First-principles data

1. AlN (aluminum nitride): PW91 (remark: without LO-TO splitting) highest phonon wavenumber at q = 0 (without LO–TO splitting) 706 cm^-1 [lab value: AlN (F-43m): highest zone-centre phonon 646 cm⁻¹ (film, infrared spectroscopic ellipsometry)]
2. Cu2Co3 (space group P-3m1): EAM (force field) (remark: without LO-TO splitting) highest phonon wavenumber at q = 0 (without LO–TO splitting) 298 cm^-1
3. InAlS3 (space group P63/mmc): GGA-PBEsol (remark: without LO-TO splitting) highest phonon wavenumber at q = 0 (without LO–TO splitting) 448 cm^-1
4. molybdenum titanium nitride (Mo2TiN3) (space group P-6m2): PET-OMat-S (machine-learned potential) (remark: without LO-TO splitting) highest phonon wavenumber at q = 0 (without LO–TO splitting) 581 cm^-1
5. SbAl5PAs5 (space group Cm): MACE-MPA-0 (machine-learned potential) (remark: without LO-TO splitting) highest phonon wavenumber at q = 0 (without LO–TO splitting) 413 cm^-1
6. ordered GaP0.5As0.5 (space group Pmn2_1), -1% (001) biaxial strain: GFN1-xTB (tight binding) (remark: without LO-TO splitting) highest phonon wavenumber at q = 0 (without LO–TO splitting) 327 cm^-1
7. BiScSeTe2 (space group R3m): PET-MAD-S 1.6+D3(BJ) (machine-learned potential) (remark: without LO-TO splitting) highest phonon wavenumber at q = 0 (without LO–TO splitting) 241 cm^-1
8. ZnSiN2 (zinc silicon nitride) (space group P-6m2): LDA (remark: without LO-TO splitting) highest phonon wavenumber at q = 0 (without LO–TO splitting) 741 cm^-1
9. yttrium gallium nitride (YGa2N3) (space group P-3m1): MACE-MPA-0 (machine-learned potential) (remark: without LO-TO splitting) highest phonon wavenumber at q = 0 (without LO–TO splitting) 551 cm^-1
10. MnB2 (manganese diboride) (space group P6/mmm): BLYP (remark: not the ground state; without LO-TO splitting) highest phonon wavenumber at q = 0 (without LO–TO splitting) 781 cm^-1
11. sodium aluminum silicide (NaAlSi) (space group P4/nmm), +2.25% (001) biaxial strain: LDA (remark: without LO-TO splitting) highest phonon wavenumber at q = 0 (without LO–TO splitting) 389 cm^-1
12. MnFeCo3Ni3 (space group P-4m2): MEAM (force field) (remark: without LO-TO splitting) highest phonon wavenumber at q = 0 (without LO–TO splitting) 293 cm^-1
13. HfGeN2 (space group P4/mmm): GGA-PBEsol (remark: without LO-TO splitting) highest phonon wavenumber at q = 0 (without LO–TO splitting) 451 cm^-1
14. purple plague (AuAl2) (space group Fm-3m), -0.75% uniaxial strain along [001]: GGA-PBEsol (remark: without LO-TO splitting) highest phonon wavenumber at q = 0 (without LO–TO splitting) 272 cm^-1
15. cesium copper iodide (CsCuI3) (space group P6_3/mmc): MACE-MPA-0 (machine-learned potential) (remark: without LO-TO splitting) highest phonon wavenumber at q = 0 (without LO–TO splitting) 105 cm^-1
16. GaSb2P2As (space group P3m1): GGA-PBE (remark: doubtful: it relaxed to a cell whose proportions differ from the given one's by over 8%; without LO-TO splitting) highest phonon wavenumber at q = 0 (without LO–TO splitting) 343 cm^-1
17. Co2P (dicobalt phosphide) (space group Fm-3m), ε_biax = +2.25% in the (001) plane, all other strains zero: GGA-PBEsol (remark: without LO-TO splitting) highest phonon wavenumber at q = 0 (without LO–TO splitting) 384 cm^-1
18. GaBP2 (space group P3m1), +2% uniaxial strain along [0001]: PET-MAD-S 1.6 (machine-learned potential) (remark: without LO-TO splitting) highest phonon wavenumber at q = 0 (without LO–TO splitting) 687 cm^-1
19. Pb2ZnS3 (space group P3m1): MACE-MPA-0 (machine-learned potential) (remark: without LO-TO splitting) highest phonon wavenumber at q = 0 (without LO–TO splitting) 273 cm^-1
20. ordered AlP0.5As0.5 (space group P-4m2): GGA-PBEsol (remark: without LO-TO splitting) highest phonon wavenumber at q = 0 (without LO–TO splitting) 437 cm^-1
21. ordered CuI0.25Cl0.75 (space group P-43m): LDA (remark: without LO-TO splitting) highest phonon wavenumber at q = 0 (without LO–TO splitting) 252 cm^-1
22. LiAgTaNbO6 (space group R3): MACE-MPA-0 (machine-learned potential) (remark: without LO-TO splitting) highest phonon wavenumber at q = 0 (without LO–TO splitting) 865 cm^-1
23. ordered Ba0.5Sr0.5ZrO3 (space group Fm-3m): MACE-MPA-0+D3(BJ) (machine-learned potential) (remark: without LO-TO splitting) highest phonon wavenumber at q = 0 (without LO–TO splitting) 801 cm^-1
24. TiN (titanium nitride), under uniaxial strain of +1.5% in the [111] direction: MEAM (force field) (remark: without LO-TO splitting) highest phonon wavenumber at q = 0 (without LO–TO splitting) 540 cm^-1
25. MoSSe (space group P-3m1), -1.5% (0001) biaxial strain: PBE+D3(BJ) (remark: without LO-TO splitting) highest phonon wavenumber at q = 0 (without LO–TO splitting) 446 cm^-1 [lab value: MoSSe (Janus 2H-type monolayer, P3m1): highest zone-centre phonon 444 cm⁻¹ (monolayer, 10 K, Raman)]
26. B2NP (space group P-6m2): PBE+D3(BJ) (remark: without LO-TO splitting) highest phonon wavenumber at q = 0 (without LO–TO splitting) 1348 cm^-1
27. intermetallic MnFeRuNi5 (space group Pmm2): PET-OMat-S (machine-learned potential) (remark: without LO-TO splitting) highest phonon wavenumber at q = 0 (without LO–TO splitting) 269 cm^-1
28. intermetallic La2MnCoPb2 (space group P-4m2): MACE-MPA-0 (machine-learned potential) (remark: without LO-TO splitting) highest phonon wavenumber at q = 0 (without LO–TO splitting) 174 cm^-1
29. chalcopyrite magnesium silicon nitride, -1.2% (001) biaxial strain: CHGNet 0.3.0 (machine-learned potential) (remark: without LO-TO splitting) highest phonon wavenumber at q = 0 (without LO–TO splitting) 751 cm^-1 [lab value: unstrained MgSiN2 (wurtzite-derived orthorhombic, Pna21): highest zone-centre phonon 1026 cm⁻¹ (powder, Raman)]
30. scandium iridium silicide (ScIrSi3) (space group I4mm): GGA-PBEsol (remark: without LO-TO splitting) highest phonon wavenumber at q = 0 (without LO–TO splitting) 461 cm^-1
31. ordered CuAl0.5Ga0.5O2 (space group P-3m1): SevenNet-0+D3(BJ) (machine-learned potential) (remark: without LO-TO splitting) highest phonon wavenumber at q = 0 (without LO–TO splitting) 772 cm^-1
32. LiGaSiO4 (space group C2/m), at 4 GPa: GGA-PBEsol (remark: without LO-TO splitting) highest phonon wavenumber at q = 0 (without LO–TO splitting) 990 cm^-1